{"formula": "cubic dicalcium silicide", "xc": "PET-OMAD-S (machine-learned potential)", "v_L (polycrystal) [km/s]": 5.993, "transverse wave speed c_T in a polycrystalline solid [km/s]": 3.377, "elastic Debye temperature θ_D [K]": 361.4}
{"formula": "layered LiRhO₂", "xc": "GGA-PBEsol", "K_0 [GPa]": 131}
{"formula": "AlB2-type zirconium diboride", "xc": "GGA-PBEsol", "density of electronic states g(E) within roughly 0.2 eV on either side of the Fermi level [states/eV per atom]": 0.098, "Drude plasma energy ħω_p averaged over directions [eV]": 4.424, "free-carrier plasma energy in the ab plane [eV]": 4.496, "c-axis unscreened plasma energy [eV]": 4.276, "directionally averaged resistivity–mean free path product [10⁻¹⁶ Ω m²]": 23.05, "ab-plane ρ × λ [10⁻¹⁶ Ω m²]": 22.24}
{"formula": "CsCl-type BeRh", "xc": "LDA", "V/N [Å³ per atom]": 10.2}
{"formula": "9R Li", "sg": "R-3m", "case": "+1.12% shear strain between [11-20] and [0001]", "xc": "GGA-PBEsol", "density of electronic states g(E) within roughly 0.2 eV on either side of the Fermi level [states/eV per atom]": 0.496, "Fermi-surface average of v_F [10⁵ m/s]": 7.710, "Drude plasma energy ħω_p averaged over directions [eV]": 6.531, "directionally averaged resistivity–mean free path product [10⁻¹⁶ Ω m²]": 9.543, "strain energy per atom [meV atom⁻¹]": 0.046, "shearing stress (τ) [GPa]": 0.060, "expt.": "unstrained Li (Im-3m): plasma energy 6.4 eV (by fitting optical data)"}
{"formula": "BNO₄", "sg": "I-4", "xc": "GGA-PBEsol", "polycrystalline shear modulus in the Voigt-Reuss-Hill approximation [GPa]": 98.44, "E_Hill [GPa]": 232.6, "stiffness matrix element C11 [GPa]": 247.4, "stiffness matrix element C12 [GPa]": -9.08, "stiffness matrix element C13 [GPa]": 103.7}
{"formula": "WP (tungsten phosphide)", "sg": "P6₃/mmc", "xc": "r²SCAN", "phonon-limited in-plane resistivity ρ_ab at 300 K [μΩ-cm]": 28.43, "ρ_ph(300 K) along c [μΩ-cm]": 13.07, "mean free path l_e of conduction electrons at 300 K [nm]": 5.408, "expt.": "WP (orthorhombic MnP-type (B31), Pnma): resistivity 40 μΩ cm (single crystal, 295 K, four-probe resistivity)"}
{"formula": "GaAl₂PAs₂", "sg": "Cm", "xc": "PET-OMAD-S (machine-learned potential)", "elastic Debye temperature θ_D [K]": 371.4}
{"formula": "zinc-blende aluminium phosphide", "sg": "F-43m", "case": "-0.8% biaxial strain parallel to (110)", "xc": "GGA-PBEsol", "V/N [Å³ per atom]": 20.3}
{"formula": "zinc-blende GaP", "sg": "F-43m", "case": "at 1.5 GPa", "xc": "GW (G0W0@PBEsol)", "calculated minimum direct band gap [eV]": 2.896, "expt.": "GaP (F-43m) at ambient pressure: smallest direct gap 2.88 eV (0 K)"}
{"formula": "AlBN₂", "sg": "Cm", "case": "+0.5% biaxial strain parallel to (001)", "xc": "rev-vdW-DF2", "first-shell Al bond distance (max.) [Å]": 1.924, "ε_⊥ (normal to the (001) plane) [%]": -0.146}
{"formula": "face-centered cubic palladium", "xc": "GGA-PBEsol", "density of electronic states g(E) within roughly 0.2 eV on either side of the Fermi level [states/eV per atom]": 2.138, "Fermi-surface average of v_F [10⁵ m/s]": 2.968, "Drude plasma energy ħω_p averaged over directions [eV]": 7.458, "directionally averaged resistivity–mean free path product [10⁻¹⁶ Ω m²]": 4.086, "expt.": "plasma energy 6.5 eV (crystalline, Drude fit)"}
{"formula": "CuRh", "sg": "P-3m1", "case": "lattice fixed to that of RuRh", "xc": "GGA-PBEsol", "density of electronic states g(E) within roughly 0.2 eV on either side of the Fermi level [states/eV per atom]": 1.199, "Fermi-surface average of v_F [10⁵ m/s]": 3.120, "Drude plasma energy ħω_p averaged over directions [eV]": 5.830, "free-carrier plasma energy in the ab plane [eV]": 6.089, "c-axis unscreened plasma energy [eV]": 5.275, "directionally averaged resistivity–mean free path product [10⁻¹⁶ Ω m²]": 6.927}
{"formula": "beta1-Cu₃Al", "case": "P = 5 GPa", "xc": "r²SCAN", "density of electronic states g(E) within roughly 0.2 eV on either side of the Fermi level [states/eV per atom]": 0.253, "Fermi-surface average of v_F [10⁵ m/s]": 12.22, "Drude plasma energy ħω_p averaged over directions [eV]": 9.381, "directionally averaged resistivity–mean free path product [10⁻¹⁶ Ω m²]": 6.993}
{"formula": "anti-CdI2-type tantalum hemicarbide", "case": "P = 9 GPa", "xc": "GGA-PBEsol", "a-axis lattice constant [Å]": 3.065, "unit-cell edge length c [Å]": 4.874, "theoretical density [g cm⁻³]": 15.66, "⟨d_NN⟩ [Å]": 2.162, "smallest first-neighbour distance of carbon [Å]": 2.162, "first-shell C bond distance (max.) [Å]": 2.162, "expt.": "Ta2C (P-3m1) at ambient pressure: a = 3.103, c = 4.938 Å (experimental value quoted from Bowman), density 15.1 g/cm³ (298 K)"}
{"formula": "ZnH₂O₂", "sg": "P-3m1", "xc": "PBE+D3(BJ)", "K_0 [GPa]": 60}
{"formula": "B2 IrAl", "xc": "LDA", "V/N [Å³ per atom]": 13.2}
{"formula": "ordered Ga₀.₅Al₀.₅N", "sg": "P3m1", "xc": "GGA-PBEsol", "V/N [Å³ per atom]": 10.9}
{"formula": "ordered AlP₀.₅As₀.₅", "sg": "P-4m2", "xc": "GGA-PBEsol", "calculated minimum direct band gap [eV]": 1.320}
{"formula": "AlB3N4", "sg": "P-43m", "case": "+2.25% shear strain between [110] and [001]", "xc": "GGA-PBEsol", "polycrystalline shear modulus in the Voigt-Reuss-Hill approximation [GPa]": 243.4, "E_Hill [GPa]": 580.7, "strain energy per atom [meV atom⁻¹]": 3.255, "shearing stress (τ) [GPa]": 6.652, "Poisson's ratio (Hill)": 0.193}
{"formula": "cubic sodium sulphide", "xc": "HSE", "calculated minimum direct band gap [eV]": 3.539}
{"formula": "rock-salt BaO", "sg": "Fm-3m", "xc": "GGA-PBEsol", "calculated minimum direct band gap [eV]": 1.885, "expt.": "smallest direct gap 3.98 eV (NaCl type, single crystal, 2 K, direct gap at X point)"}
{"formula": "silicon-I", "xc": "GGA-PBEsol", "V/N [Å³ per atom]": 20.1, "expt.": "volume 20.02 Å³/atom (diffraction)"}
{"formula": "CaF₂ (calcium fluoride)", "sg": "Fm-3m", "xc": "WC", "V/N [Å³ per atom]": 13.4, "expt.": "volume 13.59 Å³/atom (diffraction)"}
{"formula": "GaAl3N4", "sg": "P-4m2", "case": "+3% uniaxial strain along [001], other dimensions held", "xc": "GGA-PBEsol", "⟨d_NN⟩ [Å]": 1.920, "smallest first-neighbour distance of aluminum [Å]": 1.911, "first-shell Al bond distance (max.) [Å]": 1.919}
{"formula": "fcc Ir", "sg": "Fm-3m", "xc": "r²SCAN", "density of electronic states g(E) within roughly 0.2 eV on either side of the Fermi level [states/eV per atom]": 0.877, "Fermi-surface average of v_F [10⁵ m/s]": 8.173, "Drude plasma energy ħω_p averaged over directions [eV]": 10.80, "directionally averaged resistivity–mean free path product [10⁻¹⁶ Ω m²]": 3.732, "expt.": "Ir (Fm-3m): product of resistivity and mean free path 3.8 10⁻¹⁶ Ω m² (film, 295 K, by Fuchs' model, Fuchs-Sondheimer fit of resistivity against thickness)"}
{"formula": "rock-salt sodium hydride", "xc": "PET-OMAD-S (machine-learned potential)", "Poisson's ratio (Hill)": 0.179, "v_L (polycrystal) [km/s]": 5.680, "transverse wave speed c_T in a polycrystalline solid [km/s]": 3.551, "elastic Debye temperature θ_D [K]": 485.8}
{"formula": "Na4IBr3", "sg": "Pm-3m", "xc": "LDA", "v_L (polycrystal) [km/s]": 3.409, "transverse wave speed c_T in a polycrystalline solid [km/s]": 1.893, "elastic Debye temperature θ_D [K]": 212.0}
{"formula": "chalcopyrite lithium gallium telluride", "xc": "GGA-PBEsol", "V/N [Å³ per atom]": 29.4}
{"formula": "MoAg", "sg": "P4/nmm", "xc": "AM05", "V/N [Å³ per atom]": 16.3}
{"formula": "KYO2", "sg": "R-3m", "xc": "LDA", "V/N [Å³ per atom]": 15.1}
{"formula": "c-boron nitride", "case": "uniaxial strain ∥ [110]: -2.4%", "xc": "TPSS", "hole effective mass (harmonic mean over directions) [m₀]": 0.535, "strain energy per atom [meV atom⁻¹]": 10.20, "uniaxial normal stress (compression negative) [GPa]": -22.92}